| Compound | Symmetry | Case | Functional | Remark | Result | lab value |
|---|---|---|---|---|---|---|
| Pt2Pb3 | P63/mmc | (0001) surface | PET-MAD | - | ETS for H₂S dissociation (relaxed and evaluated with an ML potential) -0.15 eV; non-dissociative H₂S adsorption energy for structures optimised and evaluated with a machine-learning interatomic potential -0.29 eV; co-adsorption energy of neighbouring H₂S fragments from a machine-learning interatomic potential at its own optimised geometries -0.65 eV | - |
| BeB10C4 | C2 | - | HSE06 | - | calculated minimum direct band gap 2.31 eV | - |
| tetragonal RbIr₂Si₂ | I4/mmm | - | r²SCAN | - | mass per unit volume 8.01 g/cm³; ΔE vs. competing phases 77 meV per atom; cohesive energy Ec 5.37 eV/atom; total DOS at the Fermi energy 0.36 per eV per atom | - |
| Ge, doped with 10^20.11 cm⁻³ Ga, grown at 900 °C | - | - | VASP (PBEsol with hybrid band edges) | in holes, at the solubility limit | common logarithm of the doping limit per cubic centimetre 20.67 | - |
| orthorhombic ScCu₄Al₆Si₂H | Imm2 | - | r²SCAN | - | V/N 13.6 Å³ per atom | - |
| monoclinic GaAlO3 | C2/m | - | r²SCAN | - | calculated band-gap energy 3.99 eV | GaAlO3 (alloy, R-3c): band gap = 6.45 eV (film, XPS energy-loss onset) |
| tetragonal Ir₅In₂GeB₂ | P4/mbm | - | r²SCAN | - | total magnetic moment per atom 0.00 μ_B/atom | - |
| MoSi2-type FeAl2 | I4/mmm | - | r²SCAN | - | total magnetic moment per atom 0.00 μ_B/atom | - |
| Rh-covered Ir(111) at a strain of +1% | - | - | RPBE with the computational hydrogen electrode | - | overpotential η of oxygen reduction 1.16 V; overpotential η of hydrogen evolution 0.30 V | - |
| CuInSe2, doped with 10^15.7 cm⁻³ Li, grown at 680 °C with anion share 1 and copper share 0.8 | - | - | VASP (PBEsol with hybrid band edges) | - | base-10 logarithm of the hole concentration per cm³ 17.28; acceptor level measured from the valence-band edge 0.0386 eV; log10 of the compensating charge density in cm⁻³ 20.57; supersaturation Δμ -1.16 eV | - |
| NC–Si–O–Si–CN dimers at +0.5% strain | - | - | GGA-PBE | - | strain and crowding energy E_strain+crowding 0.97 eV per dimer; ionization energy (IE) 8.29 eV | - |
| cubic Ca₄GeN₄ | P4̄3n | - | r²SCAN | - | ΔHf -0.94 eV/atom | - |
| orthorhombic NbRuAs | Pnma | - | r²SCAN | - | V/N 15.3 Å³ per atom | - |
| tetragonal SrS₃ | P4̄2₁m | - | r²SCAN+rVV10 | - | total magnetic moment per atom 0.00 μ_B/atom | - |
| rhombohedral Pd₂ZrAl (0001) | R3̄m | - | r²SCAN | - | surface formation energy 1.71 J/m^2 | - |
| cubic Zr₂WPd | Fm3̄m | spin-unpolarized | r²SCAN+rVV10 | - | V/N 18.2 Å³ per atom | - |
| orthorhombic La₂ZrS₅ | Pnma | - | r²SCAN | - | calculated band-gap energy 1.42 eV | - |
| CdSc2S4 | Fd-3m | (100) surface, another cut | r²SCAN+rVV10 | may be polar | surface formation energy 0.93 J/m^2 | - |
| ZnO, doped with 10^18.1 cm⁻³ Li, grown at 1000 °C with anion share 0.9 and 10^0 bar of hydrogen, annealed at 900 °C | - | - | Our DFT code (r²SCAN) | hydrogen from H2 or its compound with the anion, whichever gives it the lower chemical potential | Fermi level at 300 K 0.172 eV; acceptor level measured from the valence-band edge 0.234 eV; log10 of the solid solubility limit in atoms/cm³ 20.82; supersaturation Δμ -1.14 eV | - |
| trigonal Th₃CN₂ | P3̄m1 | - | GGA-PBE | - | mass per unit volume 11.29 g/cm³; ΔE vs. competing phases -2 meV per atom; cohesive energy Ec 7.35 eV/atom; total DOS at the Fermi energy 0.39 per eV per atom | - |
| CeThO4 | P4/mmm | (201) surface | r²SCAN+rVV10 | - | surface formation energy 1.32 J/m^2 | - |
| Y2PaPO4 | R-3m | - | r²SCAN | - | calculated minimum direct band gap 1.06 eV | - |
| trigonal Pd₂In₃ | P3̄m1 | - | r²SCAN | - | ΔHf -0.56 eV/atom | formation enthalpy = -276.1 kJ/mol (powder, 320 K, tin solution calorimetry) |
| rhombohedral NaScS₂ (101̄4) | R3̄m | - | r²SCAN | - | ionisation energy 5.46 eV | - |